Calculated properties

At the PET-OMat-S (machine-learned potential) level, PbBiFeTiO6 (space group No. 44) shows an average volume per atom of 14.0 Å^3/atom.
At the DFT-PBE level, LaPd5 (space group No. 191) (-3% biaxial strain in the (0001) plane) shows an average volume per atom of 18.1 Å^3/atom. As measured, unstrained LaPd5 (P6/mmm) has a volume of 17.97 Å³/atom (diffraction).
At the PET-OMat-S (machine-learned potential) level, PdInSn2 (space group No. 164) (-2.4% biaxial strain in the (10-10) plane) shows an average volume per atom of 24.6 Å^3/atom.
At the DFT (LDA) level, TiSiC2 (space group No. 156) (+1% biaxial strain in the (0001) plane) shows an average volume per atom of 11.3 Å^3/atom.
According to DFT (LDA), GeSi5 (space group P3m1) has an average volume per atom of 19.9 Å^3/atom.
At the MACE-MPA-0+D3(BJ) (machine-learned potential) level, wurtzite aluminum arsenide (+3% biaxial strain in the (0001) plane) shows an average volume per atom of 23.8 Å^3/atom. Experiment gives unstrained AlAs (F-43m) a volume of 22.67 Å³/atom (diffraction).
At the DFT-PBE level, InAl2P3 (space group P3m1) shows an average volume per atom of 22.7 Å^3/atom.
According to PET-MAD-S 1.6 (machine-learned potential), sodium bismuth sulfide (NaBiS2) (space group No. 166) has an average volume per atom of 24.0 Å^3/atom.